Formula; Symmetry; experiment; Method; Result
Cu2CdSnTe2S2; Fmm2; -; PET-OMAD-S (machine-learned potential); formation energy referenced to the I-42m phases of Cu2CdSnTe4 and Cu2CdSnS4 36.11 meV/atom
GeBi2Te4; R3m; GeBi2Te4 (alloy, R-3m): band gap = 0.18 eV (10 K, photon-energy-dependent ARPES); LDA; "calculated largest gap near EF 0.311 eV; calculated energy gap between occupied and unoccupied states 0.311 eV"